PdZnAl4 (I422), -1.2% biaxial strain in the (100) plane by DFT-PBE → DOS within ~0.2 eV of EF 0.357 states/eV per atom, strain energy 2.887 meV per atom, mean in-plane stress (negative in compression) -2.191 GPa
Mg2HfZrO6 (P4/mmm) by DFT-PBE (remark: without LO-TO splitting) → maximum zone-center phonon frequency (no LO-TO splitting) 835 cm^-1
Pb2F2ClBr (P4mm), -1.5% strain applied along the [100] axis by DFT (r2SCAN) → computed min. direct gap 3.472 eV
wurtzite LiCl by PBE+D3(BJ) → average volume per atom 20 Å³/atom; vs measured: LiCl (Fm-3m): volume 17.00 Å³/atom (diffraction)
LiCaN (Pnma), (001) in-plane biaxial strain of +2% by vdW-DF → average volume per atom 15 Å³/atom
YSc2InN4 (P2/m), -0.5% uniaxial strain along [001] by PET-MAD-S 1.6 (machine-learned potential) → strain energy 0.271 meV per atom, uniaxial stress (tension positive) -1.468 GPa
Pb2ZrHfO6 (Pmm2), (001) in-plane biaxial strain of -2% by DFT-PBEsol → computed band gap 2.1 eV
NiCoO2 (R-3m), (0001) in-plane biaxial strain of +2.25% by MACE-MPA-0 (machine-learned potential) → average volume per atom 11 Å³/atom
RbCuTiN2 (P-4m2), (110) in-plane biaxial strain of +0.8% by DFT-PBEsol → average volume per atom 17 Å³/atom
Hf2TiSiO8 (I-4m2) by revPBE → hole eff. mass (directional harmonic avg.) 3.830 mₑ
InAlSb2 (P3m1), (0001) in-plane biaxial strain of -1.2% by hybrid DFT (HSE06) → computed band gap 0.8 eV
1T-VTe2 by vdW-DF-cx → total magnetic moment per atom 0.2 μ_B/atom